Simulation summary

marcasite-type RuAs2 in Pnnm, at 4 GPa by HSE06@PBE => computed band gap 0.93 eV [expt.: RuAs2 (Pnnm) at ambient pressure: band gap 0.8 eV]
Al1 Cu1 Ru2 in I-4m2, same cell size and shape as Ag2CuAl by DFT (r2SCAN) => resistivity times mean free path, ρλ (in the basal plane) 10.79 10⁻¹⁶ Ω m², resistivity times mean free path, ρλ (along c) 15.43 10⁻¹⁶ Ω m²
C2 Hf1 Ti1 in P4/nmm by DFT (r2SCAN) => elastic constant C33 520.1 GPa, elastic constant C44 181.9 GPa, Poisson's ratio (Hill average) 0.194, longitudinal speed of sound in a polycrystal 7.401 km/s, transverse speed of sound in a polycrystal 4.558 km/s, elastic Debye temperature 665.2 K
zinc-blende CdS in F-43m by DFT (PBEsol) => bulk modulus 62 GPa [expt.: CdS (wurtzite, P63mc): bulk modulus 62.7 GPa]
AlB2-type TaB2, -1.2% uniaxial strain parallel to [11-20] by DFT (PBEsol) => lattice constant a 3.079 Å, lattice constant c 3.302 Å, density 12.49 g/cm³, mean distance to the nearest neighbour 1.983 Å, shortest distance from Ta to its first shell of neighbours 2.417 Å, longest distance from Ta to its first shell of neighbours 2.431 Å [expt.: unstrained TaB2 (C32, P6/mmm): a = 3.09, c = 3.24 Å; unstrained TaB2 (P6/mmm): density 12.58 g/cm³]
RbK3Br4 in Pm-3m by DFT (PBEsol) => density 2.963 g/cm³, mean distance to the nearest neighbour 3.320 Å, lattice constant a 6.640 Å, mean distance from K to its 6 nearest neighbours 3.320 Å, mean distance from Rb to its 6 nearest neighbours 3.320 Å
cubic BaF2 in Fm-3m, at 7.5 GPa by LAK (remark: doubtful) => hole mass (harmonic mean over directions) 3.219 m_e
C3 Si2 Ti1 in P3m1, +1.5% equibiaxial strain in (0001), other strain components zero by hybrid DFT (HSE06) => computed smallest direct gap 2.169 eV
delafossite AgInO2 in R-3m, +3.6% isotropic strain within the (0001) plane by PBE+D3 => computed band gap 0.28 eV [expt.: AgInO2 (R-3m): optical gap 2.1 eV (from a Tauc plot, at an unstated temperature, by diffuse reflectance, on a powder)]
rock-salt SrS, +1.5% equibiaxial strain in (001), other strain components zero by PBE+D3(BJ) => hole mass (harmonic mean over directions) 0.543 m_e, energy relative to the unstrained cell 4.395 meV/atom, mean in-plane stress, positive in tension 1.915 GPa
O3 Pb1 Ti1 in P4mm, +0.75% isotropic strain within the (001) plane by DFT (PBEsol) => lattice constant a 3.900 Å, lattice constant c 4.101 Å, density 8.066 g/cm³, mean distance to the nearest neighbour 2.006 Å, shortest distance from Ti to its first shell of neighbours 1.779 Å, longest distance from Ti to its first shell of neighbours 1.973 Å [expt.: unstrained O3 Pb1 Ti1 (macedonite, tetragonal perovskite, P4mm): density 7.82 g/cm³; unstrained O3 Pb1 Ti1 (macedonite, tetragonal, P4mm): a = 3.889 Å]
rhombohedral LaAlO3 in R-3c, at 12 GPa by DFT (r2SCAN) => change in volume -5.171 %
Si3 Sn1 in P3m1 by DFT-LDA (remark: doubtful: the gap is so narrow that the bands may be crossed or inverted) => computed smallest direct gap 0.235 eV
Ir1 Ta2 W1 in P4/mmm by DFT (PBEsol) => lowest optical phonon at the zone centre (negative if imaginary) 110.0 cm⁻¹
V3Cr in Fm-3m by SCAN => volume 12.5 Å³ per atom
B2 CaPd by DFT (PBEsol) => longitudinal speed of sound in a polycrystal 3.962 km/s, transverse speed of sound in a polycrystal 1.904 km/s, elastic Debye temperature 231.6 K